When K4Ag2AsBi (Amm2) (+1.5% biaxial strain in the (001) plane) is calculated with GGA-PBEsol, the maximum first-shell bond length around silver is 3.280 Å and the perpendicular strain ε_⊥ along the (001) normal is -1.149 %. We ran DFT-LDA on rock-salt LiCl (Fm-3m) (+4.5% biaxial strain in the (110) plane) and found that its volume is 16.3 Å³ per atom. As measured, unstrained LiCl (Fm-3m) has a volume of 17.00 Å³/atom (diffraction).